Calculated properties

According to PBE, Ga2AlInO6 (Cm) has a volume of 12 Å^3/atom.
At the LDA level, rhombohedral In2O3 shows a volume of 13 Å^3/atom. Experiment gives it a volume of 12.61 Å³/atom (diffraction).
According to revPBE, Cd3Mg2O6Zn (C2/m) has a volume of 12 Å^3/atom.
At the PBE level, Br3MnRb (P6_3/mmc) shows a volume of 33 Å^3/atom. When Br3MnRb (P63/mmc) is measured, the volume is 31.43 Å³/atom (diffraction).
At the MACE-MPA-0 (machine-learned potential) level, PtNiGeSi (Pmc21) shows a volume of 14 Å^3/atom.
According to r2SCAN, O3Sn2Zn (C2/m) has a volume of 16 Å^3/atom.
At the MACE-MPA-0 (machine-learned potential) level, AlInLa2N12Sc8 (C2/m) shows a volume of 13 Å^3/atom.
According to LDA, MoN2V (P6_3/mmc) has a volume of 9 Å^3/atom.
According to PBEsol, Ag3Ni (Pm-3m) has a volume of 15 Å^3/atom.
At the PBE level, FeRu3Zn2Ge2 (I4mm) shows a volume of 14 Å^3/atom.
According to PET-OMat-S (machine-learned potential), GeSi5N8 (Pm) has a volume of 11 Å^3/atom.
According to MACE-MPA-0 (machine-learned potential), ClCs2I (R-3m) has a volume of 51 Å^3/atom.
According to PBE, GeSi2N4 (P21/m) has a volume of 11 Å^3/atom.
According to SevenNet-0 (machine-learned potential), baddeleyite (O2Zr) has a volume of 12 Å^3/atom. Experiment gives it a volume of 11.73 Å³/atom (298 K, diffraction).
According to r2SCAN, Co4Sb4Ti3Zr (P-43m) has a volume of 17 Å^3/atom.
According to PBEsol, MoO8V2W (P1) (remark: doubtful: this method may have relaxed the cell to another structure than the given one) has a volume of 10 Å^3/atom.